Calculated properties

crystal & symmetry & case & experiment & theory & computed direct band gap [eV] \\
\hline
HgCsNO$_3$Cl$_2$ & P6$_3$/mmc, No. 194 & -0.5% biaxial strain in the (10-10) plane & unstrained HgCsNO3Cl2 (P63/mmc): band gap 3.1 eV & LAK & 3.614 \\